First-principles data

titanium monosilicide [Cmmm, #65], uniaxial strain ∥ [100]: +2%, transverse dimensions constant by DFT-LDA -> density of states within about 0.2 eV of the Fermi level 0.527 states/eV per atom, energy relative to the unstrained cell 3.629 meV/atom, uniaxial stress, positive in tension 4.316 GPa
HfWSiC [Pmmm, #47] by DFT (PBEsol) -> density of states within about 0.2 eV of the Fermi level 0.558 states/eV per atom
TeMo<sub>3</sub>O<sub>12</sub> [Pm, #6] by rev-vdW-DF2 -> density 5.028 g/cm³, mean distance to the nearest neighbour 1.803 Å, lattice constant a 3.857 Å, lattice constant b 3.755 Å, lattice constant c 13.85 Å, β of the conventional cell 90.61 °
hafnium oxide, two-dimensional (2D) nanosheet by DFT (PBE) -> mean distance to the nearest neighbour 2.106 Å, height between the outermost atoms 1.929 Å, lattice constant a 3.244 Å, mean distance from the O site to its 3 nearest neighbours 2.106 Å
lanthanum dititanate [Cmc2<sub>1</sub>, #36], +3.6% shear deformation between [010] and [100] by DFT-LDA -> mean electron mass 1.51 electron masses
TiRhCoAl [P4mm, #99] by DFT (PBE) -> energy of formation -0.73 eV per atom
BaSe3 [P-421m], +3% uniaxial strain along [100] by DFT (PBEsol) -> calculated smallest direct gap 0.882 eV [expt.: unstrained BaSe3 (P-421m): smallest direct gap 1.7 eV (powder, optical absorption edge)]
titanium dioxide [Fd-3m, #227], under biaxial strain of +1.5% in the (001) plane by HSE06 hybrid DFT -> calculated band gap 4.95 eV [expt.: unstrained TiO2 (phase not stated): band gap 3.2 eV (bulk)]
GaBNAs [P3m1, #156] by LDA+SOC -> density of states within about 0.4 eV of the Fermi level 0.252 states/eV per atom
RuPdTiSi<sub>6</sub> [P3m1, #156] by r2SCAN meta-GGA -> density of states within about 0.2 eV of the Fermi level 0.433 states/eV per atom
Be<sub>15</sub>Tm<sub>6</sub>Fe<sub>8</sub> [Fm-3m, #225] by DFT (PBE) -> lattice constant a 11.36 Å
SnGe<sub>3</sub>Si<sub>2</sub>N<sub>8</sub> [Pm, #6], uniaxial strain ∥ [100]: -1.5%, transverse dimensions constant by DFT (PBEsol) (remark: doubtful) -> hole mass (harmonic mean over directions) 1.596 m_e